Computed values

Ir7SbSi10 in P1, triclinic, far pair by GGA-PBEsol (remark: doubtful: the cells may differ in a second way, such as a distortion that only some of them made, so their differences needn't come from the stated change) => density of states within about 0.4 eV of the Fermi level 0.245 states/eV per atom
Mg2CaBa3 in P4/mmm, tetragonal by PET-OMat-S (machine-learned potential) => lowest optical phonon at the zone centre (negative if imaginary) 38.43 cm⁻¹
Pb2CsCl5 (100) surface in Immm, orthorhombic, 4.3 Å film by HSE => calculated band gap 4.59 eV [experiment: Pb2CsCl5 (I4/mcm): optical gap = 4.27 eV (from a direct Tauc plot, at an unstated temperature, by optical absorption, on a thin single-crystal plate)]
CoC4N2H8O4 in C2/m, monoclinic by PBEsol+DMFT => largest lasting moment of a d shell in the paramagnet 2.871 μB, largest instantaneous moment of a d shell 2.896 μB
Bi4AuAg3Sr4 in P-43m, cubic by r²SCAN+rVV10 => volume 29.9 Å³/atom
tetracobalt nitride in Pm-3m, cubic, substitutional Fe impurity at the Co site (12-fold site), 1 in 32 by GGA-PBEsol => density of states within about 0.4 eV of the Fermi level 1.173 states/eV per atom, spin polarisation near the Fermi level -69.95 %, net spin moment of the cell 50.49 μB, largest spin moment on one atom 3.050 μB
Ga3AlCs4H8 in Cm, monoclinic by HSE => energy of mixing from CsAlH2 and CsGaH2 in the Cmcm structure -2.280 meV/atom
GaIn3As4 in Pm, monoclinic, neutral interstitial As, 32-atom cell by HSE => calculated widest gap near the Fermi level 0.507 eV, calculated gap between filled and empty levels 0.507 eV, net spin moment of the cell 1 μB, largest spin moment on one atom 0.279 μB [experiment: undoped GaIn3As4 (alloy, F-43m): band gap = 0.57 eV (13 K, photoluminescence)]
CoMgGe (100) surface in P4/nmm, tetragonal, 17.3 Å film by HISS => calculated band gap 0.00 eV
Fe7Zr6 in R-3m, rhombohedral by EAM (force field) => shear modulus (Hill average) 81.22 GPa, Young's modulus (Hill average) 211.3 GPa, elastic constant C11 289.7 GPa, elastic constant C12 125.0 GPa, elastic constant C13 103.0 GPa, elastic constant C33 352.6 GPa
NdRu2Ge2 in I4/mmm, (100) surface, 8.4 Å film by TASK => density of states within about 0.2 eV of the Fermi level 0.734 states/eV per atom
YMnPt6 in P4/mmm, Zn substituting for Pt (next to 4 Mn and 8 Pt), 1 in 24 by r²SCAN+rVV10 (remark: doubtful) => net spin moment of the cell 18.43 μB
GaSnF5 in C2/c, monoclinic by GGA-PBEsol => lattice constant a 8.404 Å, lattice constant b 6.906 Å, lattice constant c 7.564 Å
Cr23C6 in Fm-3m, Cd substituting for Cr (4-fold site), 1 in 23 by r²SCAN => density of states within about 0.4 eV of the Fermi level 0.815 states/eV per atom
Pb2SeTe in R3m, rhombohedral, substitutional As impurity at the Se site, 1 in 7 by HSE (remark: doubtful: it includes the strain energy of another functional's geometry) => substitution energy 1.87 eV
Ga3AlTe10 in Cm, monoclinic by evGW0@r²SCAN => calculated band gap 1.49 eV
PdLa2As (001) surface in Cmcm, orthorhombic, 8.7 Å film by HSEsol => calculated band gap 0.00 eV
Ga2TaSr3O9 in P-3m1, trigonal by r²SCAN => density of states within about 0.4 eV of the Fermi level 0.440 states/eV per atom
TiFeTe in F-43m, neutral Te-on-Ti antisite, 48-atom cell, from the pure elements by HSE => formation energy 3.89 eV
PbLi2GeSe4 (100) surface in I-42m, tetragonal, 3.4 Å film by HSE => ionization potential 6.18 eV
Sc2O2ClBr, substitutional Se impurity at the Br site in a sheet, 1 in 4 by GGA-PBEsol (remark: doubtful) => electron affinity 6.75 eV
V2TiSi6 in C222, orthorhombic, neutral vacancy on the vanadium sublattice, 36-atom cell by MS-PBEl => density of states within about 0.4 eV of the Fermi level 0.366 states/eV per atom
Ga2In2P3As in Pm, monoclinic by HISS => calculated widest gap near the Fermi level 1.611 eV, calculated gap between filled and empty levels 1.611 eV
Hg2TeBr3 in P21/c, monoclinic, substitutional In impurity at the Hg site (4-fold site), 6.25% In by mBEEF => calculated widest gap near the Fermi level 1.584 eV, calculated gap between filled and empty levels 0.442 eV [experiment: undoped Hg2TeBr3 (P21/c): band gap = 2.03 eV (optical absorption edge)]
SnTi3 in Pm-3m, cubic, substitutional K impurity at the Ti site, 1 in 24 by HSE => substitution energy 3.97 eV
pyrite-type magnesium peroxide, substitutional B impurity at the O site, 12.5% B by LAK => net spin moment of the cell 1 μB, largest spin moment on one atom 0.303 μB
Hg3CdSe3Te in R3m, rhombohedral by r²SCAN => elastic constant C44 11.60 GPa, Poisson's ratio (Hill average) 0.371, longitudinal speed of sound in a polycrystal 2.994 km/s, transverse speed of sound in a polycrystal 1.357 km/s, elastic Debye temperature 145.1 K
Ca2AsH (100) surface in P4/nmm, tetragonal, 8.7 Å film by HSE => electron affinity 1.31 eV
Au3V (101) surface in P4/nmm, tetragonal, 9.1 Å film by HSE => density of states within about 0.2 eV of the Fermi level 0.388 states/eV per atom
La4O in R-3m, rhombohedral, substitutional Cl impurity at the O site, 1 in 7 by r²SCAN => substitution energy 2.03 eV
La4CaTe5 in I4/mmm, tetragonal by HISS => density of states within about 0.2 eV of the Fermi level 0.452 states/eV per atom
TaHf4N4 (001) surface in I4/m, tetragonal, 9.1 Å film by r²SCAN => density of states within about 0.2 eV of the Fermi level 0.279 states/eV per atom